{"compound": "CsBiSTe", "space_group": "R3m", "method": "PBEsol+D3(BJ)", "remark": "doubtful: it includes the strain energy of another functional's geometry", "formation energy from the elements [eV atom⁻¹]": -0.7}
{"compound": "AlIn₃N₄", "space_group": "#215", "system": "(001) in-plane biaxial strain of +1%", "method": "r2SCAN+rVV10", "V/N [Å^3/atom]": 14}
{"compound": "GaInAsP", "space_group": "#115", "method": "DFT-HSE06", "formation energy from the elements [eV atom⁻¹]": -0.4}
{"compound": "In2GaAuO6", "space_group": "P-1", "system": "on the lattice of ScIn2AuO6", "method": "DFT-PBEsol", "εs": 23}
{"compound": "PbS", "space_group": "P21/m", "method": "DFT-HSE06", "calculated bandgap energy [eV]": 1.5, "measured": "PbS (phase not stated): band gap = 0.4 eV (298 K, depends on assumed effective masses, p-n junction measurements)"}
{"compound": "Al₂Cd₃La", "space_group": "#191", "method": "DFT-PBEsol", "K0 [GPa]": 66}
{"compound": "Ti3Cd", "space_group": "P63/mmc", "method": "HSE03", "N(E) within ~0.2 eV of EF [states/eV per atom]": 1.264}
{"compound": "GeSiC", "space_group": "#8", "method": "HISS+SOC", "N(E) within ~0.2 eV of EF [states/eV per atom]": 0.026}
{"compound": "InNiBa", "space_group": "#187", "method": "DFT-r2SCAN", "theoretical density [g/cm3]": 5.962, "nearest-neighbor distance averaged over all atoms [Å]": 2.924, "lattice parameter a [Å]": 4.490, "c lattice constant [Å]": 4.959, "avg. NN distance at the In site (3 neighbors) [Å]": 2.592}
{"compound": "Ca3Zn3BiP2H3", "space_group": "R3", "method": "DFT-PBEsol", "remark": "without LO-TO splitting", "highest Γ-point phonon frequency [cm^-1]": 1298}
{"compound": "Ge₁₁C", "space_group": "#156", "method": "HSEsol", "N(E) within ~0.4 eV of EF [states/eV per atom]": 0.056}
{"compound": "Fe₂La₂Si₂C", "space_group": "#12", "method": "PET-OMat-S (machine-learned potential)", "highest Γ-point phonon frequency of the simulation cell [cm^-1]": 801.9}
{"compound": "Nb₂Mg₂O₇", "space_group": "#12", "method": "r2SCAN+rVV10", "formation energy from the elements [eV atom⁻¹]": -3.0}
{"compound": "NiMoTi", "space_group": "#107", "method": "AM05", "formation energy from the elements [eV atom⁻¹]": -0.1}
{"compound": "magnesium nitride", "space_group": "#194", "system": "(0001) in-plane biaxial strain of +1%", "method": "DFT-PBEsol", "minimum optical phonon frequency ω_min at the Γ point (imaginary modes negative) [cm^-1]": 139.1, "orientation-averaged phonon thermal conductivity at 300 K [W/(m·K)]": 9.341, "phonon thermal conductivity perpendicular to the c-axis at 300 K [W/(m·K)]": 7.690, "isotopically pure lattice thermal conductivity κ_pure at 300 K, averaged over x, y and z [W/(m·K)]": 9.496}
{"compound": "lead dioxide", "space_group": "#62", "method": "DFT-PBEsol", "formation energy from the elements [eV atom⁻¹]": -0.8, "measured": "PbO2 (tetragonal, P42/mnm): formation enthalpy = -277.4 kJ/mol (298 K)"}
{"compound": "Pt₂ZrSe₃Te₃", "space_group": "#156", "method": "rVV10", "N(E) within ~0.2 eV of EF [states/eV per atom]": 0.275, "arithmetic mean of the Voigt and Reuss shear moduli [GPa]": 26.78, "aggregate Young's modulus Y (VRH) [GPa]": 67.24, "elastic tensor component C11 [GPa]": 118.6, "elastic tensor component C12 [GPa]": 35.24, "elastic tensor component C13 [GPa]": 27.08}
{"compound": "AuO2F6", "space_group": "P-1", "system": "at 3 GPa", "method": "vdW-DF-C09", "V/N [Å^3/atom]": 11, "measured": "AuO2F6 (P-1) at ambient pressure: volume = 13.06 Å³/atom (diffraction)"}
{"compound": "AgScGeO4", "space_group": "I-4", "method": "r2SCAN+D3(BJ)", "remark": "doubtful: it includes the strain energy of another functional's geometry", "formation energy from the elements [eV atom⁻¹]": -2.1}
{"compound": "ZnNaCl₃", "space_group": "#36", "method": "r2SCAN+D3(BJ)", "εs": 5}
{"compound": "Ca3AgIn2", "space_group": "P4/mmm", "method": "DFT-r2SCAN", "V/N [Å^3/atom]": 27}
{"compound": "Al4NP2As", "space_group": "R3m", "system": "on the lattice of Ga4NP2As", "method": "DFT-PBEsol", "remark": "without LO-TO splitting", "highest Γ-point phonon frequency [cm^-1]": 675}
{"compound": "CoNi2InSb", "space_group": "P3m1", "method": "DFT-r2SCAN", "ρ × λ parallel to the c axis [10⁻¹⁶ Ω m²]": 26.02}
{"compound": "Mg₂NaRbP₂", "space_group": "#99", "method": "DFT-PBEsol", "remark": "doubtful", "average ε∞": 6.685, "n_avg (long-wavelength limit, mean over directions)": 2.586}